Task: estimate the PBEsol result for Sc3RhGaAl2SnGe (space group Ima2).
Answer: formation energy -0.80 eV per atom

Q: What does PBEsol give for ZrCo3 (space group Pm-3m)?
A: The formation energy is -0.17 eV per atom.

Task: estimate the r2SCAN+rVV10 result for Sn2H2Cl4 (space group P2_1/c) ((001) biaxial strain, ε∥ = +2%, ε⊥ = 0).
Answer: mean distance to the nearest neighbour 2.023 Å, shortest distance from Cl to its first shell of neighbours 2.334 Å and longest distance from Cl to its first shell of neighbours 2.356 Å

Task: estimate the AM05 result for Nb3Au2 (space group I4/mmm) (remark: doubtful: it includes the strain energy of another functional's geometry).
Answer: formation energy -0.18 eV per atom

Task: estimate the MACE-MPA-0 (machine-learned potential) result for Ga8N3As4Sb (space group P3m1).
Answer: formation energy -0.08 eV per atom

Q: What does MACE-MPA-0 (machine-learned potential) give for ZrNbZn6 (space group Amm2)?
A: The transverse speed of sound in a polycrystal is 3.189 km/s and the elastic Debye temperature is 419.2 K.

Q: What does PBEsol give for perovskite caesium cadmium fluoride?
A: The median energy of the optical transitions is 12.55 eV.

Q: What does MACE-MPA-0+D3(BJ) (machine-learned potential) give for diantimony tritelluride (space group P2_1/m) (remark: doubtful: it relaxed to a cell whose proportions differ from the given one's by over 8%)?
A: The volume is 33.2 Å³ per atom.
Experimentally, Sb2Te3 (R-3m) has a volume of 31.24 Å³/atom (diffraction).

Q: What does LDA give for B4P3As (space group I-42m)?
A: The hole mass (harmonic mean over directions) is 0.276 m_e.

Q: What does HSE06 give for Pb7Se3Te4 (space group R-3m) ([0001] axis strained uniaxially by -0.8%)?
A: The computed band gap is 1.01 eV.

Q: What does r2SCAN give for VMnFeGa (space group F-43m) (remark: doubtful)?
A: The bulk modulus is 121 GPa.

Task: estimate the r2SCAN+D3(BJ) result for WS2 (space group R-3m).
Answer: computed band gap 0.00 eV
Measurements on WS2 (phase not stated) find a band gap of 1.4 eV (indirect, multilayer).

Q: What does r2SCAN give for Pt4CoAl5 (space group P4/mmm)?
A: The net magnetic moment is 0.09 μB per atom.

Q: What does r2SCAN give for NiZn2Ga (space group P6_3/mmc)?
A: The volume is 13.7 Å³ per atom.

Task: estimate the r2SCAN result for KRuO3 (space group R-3) (+3% biaxial strain in the (0001) plane) (remark: doubtful: the average over energy may be far from the value at the Fermi level itself, and can even change the other way).
Answer: density of states within about 0.2 eV of the Fermi level 0.531 states/eV per atom

Q: What does vdW-DF-cx give for In2O (space group R-3m)?
A: The density of states within about 0.2 eV of the Fermi level is 0.200 states/eV per atom.